Simulation summary

AgInTe2 in P-4m2; PET-OMAD-S (machine-learned potential) (remark: without LO-TO splitting); highest zone-center phonon: 173 cm⁻¹; vs measured: AgInTe2 (I-42d): highest zone-centre phonon 168 cm⁻¹ (far-infrared reflectivity)
BaTlO6I in P312; SevenNet-0 (machine-learned potential); volume: 17.2 Å³ per atom
MgMoN2 in P6_3/mmc, +2.25% shear deformation between [0001] and [11-20]; PBEsol; static dielectric constant: 15.5
Sc2InAlN4 in R-3m; optB86b-vdW; hole mass (harmonic mean over directions): 0.639 m_e
Hf3ZrS8 in P-3m1; LDA; calculated band gap: 0.81 eV
MoPd6Zn in P4/mmm; MACE-MPA-0 (machine-learned potential); volume: 15.2 Å³ per atom
AgYZn4 in P6/mmm; MACE-MPA-0 (machine-learned potential); lowest optical phonon at the zone centre (negative if imaginary): 60.11 cm⁻¹
NiMn in R-3m; LDA; density of states within about 0.2 eV of the Fermi level: 1.625 states/eV per atom; mean Fermi velocity: 2.305 10⁵ m/s; largest spin moment on one atom: 0.000 μB